DFT results

Ta2O5 (tantalum(V) oxide) (C2/m), at a pressure of 3 GPa | TPSSh | calculated smallest direct gap 3.049 eV | median energy of the optical transitions 8.011 eV; vs measured: Ta2O5 (Amm2) at ambient pressure: band gap = 4.0 eV (powder, diffuse reflectance)
CaWO4 (calcium wolframate) (I41/a), (100) biaxial strain, ε = +2% | hybrid DFT (HSE06) | calculated smallest direct gap 5.538 eV
Pb2MgSbP (Cmc21) | hybrid DFT (HSE06) | calculated smallest direct gap 0.730 eV
MgAsP (C222), [001], [010] shear strain component = +2.25% | DFT (r2SCAN) | calculated smallest direct gap 1.363 eV
Cs2Rb2KCuSb2 (R-3m), (10-10) biaxial strain, ε = +1% | GW (G0W0@r2SCAN) | calculated smallest direct gap 1.640 eV
AlNbO4 (aluminum orthoniobate) (Cmcm) | DFT (r2SCAN) (remark: doubtful: two programs disagree under PBEsol) | calculated smallest direct gap 4.030 eV
Ag2MgSiO4 (I-4) | r2SCAN0 | calculated smallest direct gap 3.818 eV | median energy of the optical transitions 11.50 eV
RbKAuP (P21/m) | TPSSh | calculated smallest direct gap 1.462 eV
Sn3Pt2S7Se3 (P3m1) | r2SCAN0 | calculated smallest direct gap 2.616 eV
Hg3Cd5S7Se (P3m1), in the Hg3Zn5S7Se lattice | PBE0@PBE | calculated smallest direct gap 1.848 eV
He (helium) (P63/mmc) | SCAN | calculated smallest direct gap 19.74 eV
Zn4P6N12O (I-43m) | PBEsol+U | calculated smallest direct gap 3.092 eV